Simulation summary

We ran HSE06 on monoclinic ordered ZnS0.5Se0.5 (Cm, monoclinic) and found that its theoretical energy band gap is 2.73 eV.
When rhombohedral ordered MnS0.25Te0.75 (R3m, rhombohedral) is calculated with PBEsol+DMFT (remark: not the ground state), the largest long-lived d-shell local moment in the paramagnetic state is 4.843 Bohr magnetons and the highest instantaneous on-site magnetic moment of the d electrons is 4.859 Bohr magnetons.
We ran PBEsol+D3(BJ) on tetragonal NaIn3P2Te2 (P-4m2, tetragonal) (remark: without LO-TO splitting) and found that its highest-frequency Γ mode without LO–TO splitting is 319 cm⁻¹.
When tetragonal Pd2Ni2GeSi (P4mm, tetragonal) is calculated with HSE06, the formation energy from the elements is -0.67 eV per atom.
When cubic Ru2AlSi (Fm-3m, cubic) (+1% [110] uniaxial strain, lateral dimensions fixed) is calculated with r2SCAN, the average nearest-neighbour interatomic distance is 2.540 Å, the shortest bond length from Ru to its first coordination sphere is 2.539 Å and the first-shell Ru bond distance (max.) is 2.560 Å.
When rhombohedral Cr3N2 (R-3m, rhombohedral) is calculated with HSE06, the D(E) averaged from about 0.2 eV below to about 0.2 eV above E_F is 0.343 states/eV per atom, the spin polarisation of the electronic states near the Fermi level is -0.49 % and the maximum spin magnetic moment on a single atom is 2.669 Bohr magnetons.
We ran PET-OMAD-S (machine-learned potential) on rhombohedral Zr2InC (R3m, rhombohedral) and found that its Hill shear modulus is 70.41 GPa, its Hill Young's modulus E_H is 174.1 GPa, its C11 is 217.4 GPa, its C12 is 63.16 GPa, its C13 is 56.63 GPa and its C33 is 204.1 GPa.
When orthorhombic Ga3PAsN (Imm2, orthorhombic) is calculated with PET-OMAD-S (machine-learned potential), the formation energy from the elements is -0.23 eV per atom.
We ran PBEsol on monoclinic Mg6TeS5 (Cm, monoclinic) and found that its polycrystalline shear wave velocity is 2.594 km/s and its Debye characteristic temperature from elastic data is 300.9 K.
We ran vdW-DF on tetragonal BaMg2Si2 (I4/mmm, tetragonal) and found that its formation energy from the elements is -0.42 eV per atom.
When orthorhombic LiSb3O4Cl2 (Amm2, orthorhombic) (+2% equibiaxial strain in (100)) is calculated with r2SCAN+rVV10, the volume is 16.8 A^3/atom.
We ran r2SCAN+D3(BJ) on rhombohedral Nb3ReS8 (R3m, rhombohedral) and found that its lowest optical phonon frequency at Γ (imaginary shown as negative) is 133.4 cm⁻¹.
We ran WC on orthorhombic MgY3N (Pmmm, orthorhombic) (remark: doubtful: it includes the strain energy of another functional's geometry) and found that its formation energy from the elements is -0.75 eV per atom.
When trigonal ordered Hf1.5Zr0.5S (P-3m1, trigonal) is calculated with PBEsol, the formation energy from the elements is -1.12 eV per atom.
We ran r2SCAN+D3(BJ)-ATM on trigonal Ag2LiRhH6 (P-3m1, trigonal) and found that its formation energy from the elements is -0.07 eV per atom.
When tetragonal Pt5Cu (P4/mmm, tetragonal) is calculated with r2SCAN+SOC, the D(E) averaged from about 0.2 eV below to about 0.2 eV above E_F is 1.287 states/eV per atom.
When monoclinic Cu4ZnAl (C2/m, monoclinic) (-1.5% equibiaxial strain in (100)) is calculated with PBEsol, the D(E) averaged from about 0.2 eV below to about 0.2 eV above E_F is 0.270 states/eV per atom, the strain energy E_s is 3.777 meV atom⁻¹ and the average of the two in-plane principal stresses (tension taken as positive) is -2.994 GPa.
When cubic Ba2RhTaO6 (Fm-3m, cubic) is calculated with r2SCAN (remark: doubtful), the hole effective mass (harmonic mean over directions) is 2.106 m_e.
When monoclinic SeOF2 (P21/m, monoclinic) is calculated with PET-OMat-S+D3(BJ) (machine-learned potential), the volume is 17.2 A^3/atom. In the lab, SeOF2 (Pca21) shows a volume of 16.44 Å³/atom (diffraction).
We ran RS-DDH on CsAuMgTe2 (Cmme) (-1.5% biaxial strain in the (010) plane) and found that its theoretical direct band gap is 3.495 eV.
We ran r2SCAN+SOC on rhombohedral InGa3P3As (R3m, rhombohedral) and found that its theoretical direct band gap is 0.662 eV.
When tetragonal Rh2AgIn3 (P4/mmm, tetragonal) is calculated with PBEsol, the ρ(300 K) is 18.4 micro-ohm cm.
When tetragonal Hf2Ge (I4/mcm, tetragonal) is calculated with r2SCAN, the lowest optical phonon frequency at Γ (imaginary shown as negative) is 92.11 cm⁻¹.
When tetragonal IrO2 (P42/mnm, tetragonal) (ε_[100] = +1%, uniaxial) is calculated with PBEsol, the D(E) averaged from about 0.2 eV below to about 0.2 eV above E_F is 0.476 states/eV per atom, the strain energy E_s is 0.327 meV atom⁻¹ and the uniaxial stress (tension positive) is 1.004 GPa.